Simulation summary

formula & symmetry & lab value & functional & remark & ΔEf [eV per atom] \\
\hline
FePtNi₂ & No. 6 & - & r2SCAN+rVV10 & doubtful: it includes the strain energy of another functional's geometry & -0.19 \\
B-type Y₂O₃ & - & Y2O3 (Ia-3): formation enthalpy = -1900 kJ/mol (298 K) & DFT-PBEsol & - & -3.63 \\
TaWN & No. 157 & - & DFT-HSE06 & doubtful: it includes the strain energy of another functional's geometry & -0.53 \\
BaO & No. 194 & BaO (Fm-3m): formation enthalpy = -548 kJ/mol (quoted experimental value) & rVV10 & doubtful: it includes the strain energy of another functional's geometry & -2.73 \\